TiBiFe2O6 (space group R3, rhombohedral), [1-100] axis strained uniaxially by +2.4% | DFT-HSE06 (remark: not the ground state) | net moment: 0.90 μB per atom
K2NaNi2O4 (space group C2/c, monoclinic) | DFT-r2SCAN | net moment: 0.11 μB per atom
CsVBr3 (space group P63/mmc) | DFT-r2SCAN (remark: not the ground state) | net moment: 0.60 μB per atom
ordered ReSe0.5Te1.5 (space group P3m1, trigonal) | DFT-r2SCAN | net moment: 0.30 μB per atom
GdHgPb (space group P63/mmc, hexagonal) | DFT-PBEsol | net moment: 2.44 μB per atom
Hf3Mn2AlC5 (space group P63/mmc, hexagonal) | DFT-PBE | net moment: 0.24 μB per atom
Li4TaCo3O8 (space group R-3m, rhombohedral) | DFT-PBE | net moment: 0.62 μB per atom
TiTaO4 (space group Cmmm, orthorhombic), (100) biaxial strain, ε = -1% | DFT-PBEsol | net moment: 0.04 μB per atom
CrFeBr6, sheet, -1.6% biaxial strain in its plane | DFT-PBEsol (remark: not the ground state) | net moment: 1.00 μB per atom
Ca2FeO3Cl, freestanding sheet, ε_biax = +2% in plane | DFT-r2SCAN | net moment: 0.69 μB per atom
NaMnBi (space group P4/nmm), -0.75% biaxial strain in the (110) plane | DFT-r2SCAN | net moment: 0.00 μB per atom
Ni2MnIn (space group Fm-3m) | DFT-PBE | net moment: 1.06 μB per atom [measured: saturation moment per atom = 1.085 μB (low-temperature magnetization)]
ordered CrCl1.5I1.5 (space group Amm2, orthorhombic), in the unit cell of Ti2Cl3I3 | HSE03 | net moment: 0.75 μB per atom
MnFePdNi9 (space group Amm2) | DFT-r2SCAN | net moment: 1.09 μB per atom
MnS (space group I-4m2, tetragonal), (001) biaxial strain, ε = -0.75% | DFT-PBEsol | net moment: 0.00 μB per atom
Cd3MnAs2I2 (space group P3m1) | DFT-PBEsol | net moment: 0.62 μB per atom
Fe2SbTe (space group P-6m2, hexagonal) | DFT-r2SCAN | net moment: 0.88 μB per atom
B2 CoAl (space group Pm-3m), on the lattice of CoFe | DFT-r2SCAN | net moment: 0.06 μB per atom
TiMoN2 (space group P-6m2) | DFT-PBE | net moment: 0.04 μB per atom
Co4N (space group Pm-3m), +3.38% shear strain between [001] and [110] | DFT-PBEsol | net moment: 1.26 μB per atom
ε-Co3N | RPBE | net moment: 0.74 μB per atom
Ba6Y2Co4O15 (space group C2, monoclinic) | PBE+U | net moment: 0.00 μB per atom
Hf3ReS4Se4 (space group P3m1, trigonal), at 4 gigapascals | DFT (LDA) | net moment: 0.00 μB per atom
Co2IrNiAs2 (space group P-62m, hexagonal), (0001) biaxial strain, ε = -2% | DFT-PBE | net moment: 0.18 μB per atom